ordered Hf0.25Zr0.25Ti0.5Te2 in P2/m, monoclinic, 1:1 superlattice by rev-vdW-DF2 => energy of formation -0.8 eV/atom
Nb5Ru in C2/m by DFT-r2SCAN => theoretical band gap 0.0 eV
ordered KAu2As0.5P0.5 in I-4, tetragonal, 1:1 superlattice by PET-OMat-S (machine-learned potential) => energy of formation -0.4 eV/atom
Nb2Co2In in P4/mbm, tetragonal by N12 => density of states within about 0.4 eV of the Fermi level 0.727 states/eV per atom
YLu in P-3m1, trigonal, 4:4 superlattice by MACE-MPA-0 (machine-learned potential) => volume 31 Å³/atom
PbAt2, sheet by r2SCAN+rVV10+SOC => electron affinity 4.2 eV
Gd2VAsO8 in I-4m2, tetragonal, 1:1 superlattice by PBEsol+U => net moment 1.2 μB/atom
SrNiAu2 in R3m, rhombohedral by DFT-PBEsol (remark: doubtful: the average over energy may be far from the value at the Fermi level itself, and can even change the other way) => density of states within about 0.4 eV of the Fermi level 0.597 states/eV per atom
Pt10CdIn in Cmmm, orthorhombic, 2:2 superlattice by DFT-r2SCAN (remark: doubtful: the average over energy may be far from the value at the Fermi level itself, and can even change the other way) => density of states within about 0.4 eV of the Fermi level 0.806 states/eV per atom
ordered Zr0.5Ti0.5Al3 in P4/nmm, tetragonal, 2:2 superlattice by PET-OMat-S (machine-learned potential) => volume 17 Å³/atom
nickel dioxide (NiO2), two-dimensional structure, bilayer, 180° twist, O on top of Ni by rVV10 => ionization energy 8.1 eV
ordered AlSb0.5As0.5 in Cmmm, orthorhombic, 1:1 superlattice by DFT-HSE06 => median energy of the optical transitions 4.764 eV
BaSrGaNbO6 in F-43m, cubic, 1:1 superlattice by SevenNet-0 (machine-learned potential) => shear modulus (Hill average) 75.01 GPa, Young's modulus (Hill average) 192.4 GPa, highest zone-centre vibration of the computed cell 758.3 cm⁻¹, Poisson's ratio (Hill average) 0.283, longitudinal speed of sound in a polycrystal 6.399 km/s, transverse speed of sound in a polycrystal 3.522 km/s
cubic calcium metagermanate perovskite in Pm-3m, cubic by AM05 => mean electron mass 0.20 m_e
MnCo3Al4 in P4/mmm, tetragonal by PBEsol+DMFT => largest lasting moment of a d shell in the paramagnet 2.002 μB, largest instantaneous moment of a d shell 2.599 μB
fluorite-type platinum dialuminide in Fm-3m, cubic by SCAN => density of states within about 0.4 eV of the Fermi level 0.373 states/eV per atom
ordered MnFe2Sn0.5Si0.5 in P4/mmm, tetragonal, 1:1 superlattice by DFT-PBEsol (remark: doubtful: the average over energy may be far from the value at the Fermi level itself, and can even change the other way) => spin polarisation near the Fermi level 61.88 %
CaCdSi2O6 in P4/mmm, 2 + 2 superlattice by DFT-r2SCAN => volume 9 Å³/atom
Hf3Zr3PtPd in R3, rhombohedral, 1:1 superlattice by PET-OMat-S (machine-learned potential) => energy of formation -0.4 eV/atom
LaIrPdSb2 in P4/nmm, tetragonal by MACE-MPA-0 (machine-learned potential) => energy of formation -0.8 eV/atom
ordered ScCu2Al1.5Ga1.5 in P6/mmm, hexagonal, 1:1 superlattice by DFT-PBEsol => theoretical band gap 0.0 eV
Cu3Ag3In2 in R-3m, rhombohedral, 2:2 superlattice by DFT-PBEsol => density of states within about 0.4 eV of the Fermi level 0.299 states/eV per atom
YAgTe2 in P-3m1 by SCAN => theoretical band gap 0.8 eV
YSeS in Pmmn, orthorhombic, 2:2 superlattice by DFT-r2SCAN => volume 24 Å³/atom
3R-niobium diselenide by r2SCAN+D3(BJ) => volume 22 Å³/atom; vs experiment: volume 21.62 Å³/atom (diffraction)
Ta2NbMo3 in R-3m, rhombohedral by DFT-r2SCAN => energy of formation 0.0 eV/atom
Ca2ZrPbO6 in C2/m by DFT-HSE06 => energy of formation -2.6 eV/atom
manganese(II) telluride (MnTe) in Fm-3m, cubic by DFT (LDA) (remark: not the ground state) => density of states within about 0.4 eV of the Fermi level 0.989 states/eV per atom, spin polarisation near the Fermi level -51.87 %, largest spin moment on one atom 3.778 μB; vs experiment: MnTe (NiAs type, P63/mmc): ordered moment 5 μB (for Mn)
Hf4In in Immm, orthorhombic by WC => density of states within about 0.4 eV of the Fermi level 1.056 states/eV per atom
TaNbCr3Co in P2/m, 1 + 1 superlattice by DFT-PBEsol => volume 13 Å³/atom
Ga2GeTe in R-3m by RPA@r2SCAN => energy of formation 0.0 eV/atom
RbNdS2 in R-3m by LDA (VWN) => net moment 0.8 μB/atom